Calculated properties

## ZrPtSe₄ in P3̄m1, (0001) biaxial strain, ε = +1.6%
GFN1-xTB (tight binding) results
remark: doubtful: it relaxed to a cell whose proportions differ from the given one's by over 8%
calculated energy band gap: 0.00 eV

## Ba₃ZrHf₂O₉ in Cmmm, at the lattice parameters of Ba₃ZrTi₂O₉
LDA+U results
calculated energy band gap: 3.42 eV

## ordered MoTe₀.₇₅S₁.₂₅ in Cm
HSE06@PBE results
calculated energy band gap: 0.98 eV

## LiBiCl₄, isolated sheet
LDA results
calculated energy band gap: 2.73 eV

## Sr₂TiSnO₆ in P4/m, under biaxial strain of -2.25% in the (110) plane, other dimensions fixed
rev-vdW-DF2 results
calculated energy band gap: 2.60 eV

## Li₄Au₂GePb in R3m
PBEsol+D3(BJ) results
calculated energy band gap: 0.00 eV

## ScGaO3 in R3c, -3% uniaxial strain along [0001]
HSE06 results
calculated energy band gap: 5.73 eV

## Fe3GaB in Pm-3m
WC results
calculated energy band gap: 0.00 eV

## InGa2AlSb4 in Pm
LDA results
calculated energy band gap: 0.30 eV

## Mo3C2 in Pnma
PBE results
calculated energy band gap: 0.00 eV
measured: Mo3C2 (phase not stated): band gap 0 eV (metallic, no gap)

## Pb2SSe in R-3m
HSE06@PBE results
calculated energy band gap: 0.60 eV
measured: PbS0.5Se0.5 (alloy, Fm-3m): band gap 0.33 eV (300 K)

## cubic LaAlO3 in Pm-3m, +3% uniaxial strain along [001]
HSE06@PBE results
calculated energy band gap: 4.63 eV
measured: unstrained LaAlO3 (amorphous): band gap 5.6 eV

## MgB₂Cl₈ in P3̄m1
HSE06 results
calculated energy band gap: 4.90 eV

## Y3ScIn2N6 in Pmmm, +3% biaxial strain in the (001) plane, other dimensions held
HSE06 results
calculated energy band gap: 1.00 eV

## W₂MoS₃Se₃, isolated sheet, uniaxial strain ε_yy = +3.6%, y in-plane and ⊥ shortest lattice vector
r2SCAN results
calculated energy band gap: 1.44 eV

## Ba₂CuO₃ in Immm
AM05 results
calculated energy band gap: 0.00 eV

## Ir₄C in Pm3̄m
PBE results
calculated energy band gap: 0.00 eV

## CdZn4O5 in R3m, on the lattice of MgZn4O5
PBEsol results
remark: doubtful: the gap is so narrow that the bands may be crossed or inverted
calculated energy band gap: 0.08 eV

## TlGaSe₂ in I222, +3% [010] uniaxial strain, lateral dimensions fixed
HSE06@PBE results
calculated energy band gap: 1.07 eV
measured: unstrained TlGaSe2 (C2/c): band gap 1.93 eV

## PbSeO₃, isolated sheet
TPSS results
calculated energy band gap: 1.21 eV

## rutile TiO₂ in P4₂/mnm, [100], [001] shear strain component = +2.25%
GW (G₀W₀@PBE) results
calculated energy band gap: 3.10 eV
measured: unstrained TiO2 (rutile, P42/mnm): band gap 3.0 eV

## NaAg₂PS₄ in I4̄2m, -3.6% axial strain in the [001] direction
HSE06@PBE results
calculated energy band gap: 2.83 eV

## La₃Si₂ in P4/mbm, at 3 GPa
LDA results
calculated energy band gap: 0.00 eV

## SnGe3 in P63mc, +1.5% uniaxial strain along [0001]
SCAN results
calculated energy band gap: 0.00 eV